Task: estimate the GFN1-xTB (tight binding) result for Mo3WS5Se3 (P3m1, no. 156) (remark: doubtful: it relaxed to a cell whose proportions differ from the given one's by over 8%).
Answer: mean atomic volume 18.2 Å^3/atom

Task: estimate the DFT-PBEsol result for CuCrOS (Pm).
Answer: mean atomic volume 12.6 Å^3/atom

Task: estimate the DFT-PBE result for Mg2SSe (P-4m2, no. 115).
Answer: mean atomic volume 24.9 Å^3/atom

Q: What does PET-OMAD-S (machine-learned potential) give for Si7C (P-43m) (+1% uniaxial strain along [001])?
A: The mean atomic volume is 17.2 Å^3/atom.

Q: What does DFT-PBE give for TiWO5 (Pmc2_1, no. 26)?
A: The mean atomic volume is 16.6 Å^3/atom.

In experiments on unstrained CrN (Fm-3m), the volume is 8.92 Å³/atom (diffraction).
Q: What does DFT (LDA) give for CrN (I4/mmm) (-2.4% biaxial strain in the (001) plane)?
A: The mean atomic volume is 7.8 Å^3/atom.

Q: What does DFT-PBE give for Ag3CdNiSe4 (P-43m) (+1% uniaxial strain along [001])?
A: The mean atomic volume is 25.4 Å^3/atom.

Task: estimate the rVV10 result for MgSiSe3 (Cm) (at 1.5 GPa).
Answer: mean atomic volume 24.1 Å^3/atom